Computed values

In experiments on PdSe2 (Pbca), the thermal conductivity is 25.35 W/(m K) (nanostructure, 7.2 nm, in the basal plane, 295 K, micro-Raman thermometry).
Q: What does r²SCAN+rVV10 give for orthorhombic PdSe₂ (at 300 K)?
A: The κL along a is 11 W/m-K, the b-direction phonon thermal conductivity kph is 15 W/m-K and the κL,c is 1.2 W/m-K.

Task: estimate the r2SCAN meta-GGA result for rhombohedral Lu₆WO₁₂ in R3̄, no. 148 (at 300 K).
Answer: phonon thermal conductivity (κph) 4.0 W/m-K, κL (isotopically pure) 4.0 W/m-K, κL at 100 nm grain size 2.7 W/m-K, thermal diffusivity due to phonons 1.6 mm²/s, CV per unit volume 2.56 MJ/(m³ K) and anharmonic phonon line width in % of frequency (heat-capacity-weighted average) 2.5